{"compound": "ordered In0.8Al0.2P0.4Sb0.6", "space_group": "C2, monoclinic", "system": "+3.6% shear, axes [001] and [010]", "method": "GGA-PBEsol", "remark": "doubtful: the gap is so narrow that the bands may be inverted", "effective mass of electrons [m_0]": 0.03}
{"compound": "HfS3 (hafnium trisulphide)", "space_group": "Cmcm, orthorhombic", "method": "r2SCAN+D3(BJ)", "effective mass of electrons [m_0]": 0.63}
{"compound": "C6H4FNO2", "space_group": "P-1", "system": "at 1.5 GPa", "method": "r2SCAN+D3(BJ)", "effective mass of electrons [m_0]": 1.76}
{"compound": "SrAuO2", "space_group": "C2/m", "system": "-1.5% uniaxial strain along [010]", "method": "GGA-PBEsol", "effective mass of electrons [m_0]": 0.48}
{"compound": "C3H9ClSi", "space_group": "P21/m, monoclinic", "system": "at 1 GPa", "method": "HSE06+D3", "effective mass of electrons [m_0]": 0.55}
{"compound": "CS2 (carbon disulphide)", "space_group": "Cmce, orthorhombic", "system": "at 1 GPa", "method": "PBEsol+D3", "effective mass of electrons [m_0]": 0.95}
{"compound": "Ga2STe2", "space_group": "C2/m", "system": "+2.4% shear strain between [001] and [010]", "method": "r2SCAN+D3(BJ)", "remark": "doubtful", "effective mass of electrons [m_0]": 0.30}
{"compound": "Cs2ScAgH6", "space_group": "Fm-3m, cubic", "method": "HSE", "effective mass of electrons [m_0]": 0.87}
{"compound": "cubic BZO", "system": "-1% isotropic strain within the (110) plane", "method": "HSE", "effective mass of electrons [m_0]": 0.49}
{"compound": "NiPdSn2S6", "space_group": "Cm, monoclinic", "system": "cell parameters taken from PdPtSn2S6", "method": "optB88-vdW", "effective mass of electrons [m_0]": 0.48}
{"compound": "GeSb4S7", "space_group": "P-3m1", "system": "+1.5% biaxial strain in the (0001) plane, other dimensions held", "method": "GLLB-SC", "effective mass of electrons [m_0]": 0.26}
{"compound": "CF4 (tetrafluoromethane)", "space_group": "Cmc21, orthorhombic", "system": "at 1 GPa", "method": "mTASK", "effective mass of electrons [m_0]": 0.85}
{"compound": "MgZn3SeTe3", "space_group": "P3m1", "method": "AK13", "effective mass of electrons [m_0]": 0.27}
{"compound": "Bi2O2Se (bismuth oxyselenide)", "space_group": "I4/mmm, tetragonal", "system": "+2.25% shear, axes [001] and [100]", "method": "HISS+SOC", "effective mass of electrons [m_0]": 0.21, "expt.": "unstrained Bi2O2Se (body-centred tetragonal, I4/mmm): electron mass 0.14 m_e (single crystal, in the basal plane, 10 K, ARPES)"}
{"compound": "alpha-germanium(II) sulfide", "system": "+1.8% shear, axes [100] and [010]", "method": "MS2", "remark": "doubtful", "effective mass of electrons [m_0]": 0.29}
{"compound": "F (elemental fluorine)", "space_group": "Fmmm, orthorhombic", "system": "at 6 GPa", "method": "TASK", "effective mass of electrons [m_0]": 1.50}